DFT results

Compound  Symmetry  expt.  Theory  Remark  Calculated bandgap [eV]
Ca2NiCuAs2  P-6m2  -  HSE06 hybrid DFT  -  0.0
EuLaO₆TaZn  #7  -  HSE06 hybrid DFT  -  2.1
BaNO₄PSi  #154  -  HSE06 hybrid DFT  -  5.2
CdAl2S4  Pnma  CdAl2S4 (I-4): band gap = 3.82 eV (single crystal, 295 K, transmittance and reflectance)  HSE06+D3  -  3.7
Cu-Ag compound Cu₇Ag  #47  -  r2SCAN meta-GGA  -  0.0
HfSnSeS2  Pnma  -  HSE06 hybrid DFT  -  1.4
Pr-Pd-Tl compound PrPdTl  #189  -  r2SCAN meta-GGA  4f levels left out  0.0
Mg23ZnSb4As4N8  Amm2  -  HSE06 hybrid DFT  -  1.6